Calculated properties

We ran DFT (PBE) on TaWCSi in R3m, no. 160 ((0001) plane strained biaxially by -1%) and found that its lattice constant a is 3.076 Å, its lattice constant c is 19.87 Å, its density is 12.39 g/cm³, its mean distance to the nearest neighbour is 2.279 Å, its shortest distance from C to its first shell of neighbours is 2.108 Å and its longest distance from C to its first shell of neighbours is 2.174 Å.

Experiment gives LiCrO2 (R-3m) a volume of 8.76 Å³/atom (diffraction). When layered LiCrO2 in R-3m is calculated with DFT (PBEsol) (remark: not the ground state), the volume is 8.7 Å³/atom.

When PbSiGe2 in P-4m2 is calculated with SCAN (remark: doubtful: it includes the strain energy of another functional's geometry), the formation energy is 0.18 eV/atom.

When AuCuSn2 in P3m1, no. 156 (-3.6% biaxial strain in (0001), no Poisson relaxation) is calculated with r²SCAN+D3(BJ), the density of states within about 0.4 eV of the Fermi level is 0.297 states/eV per atom.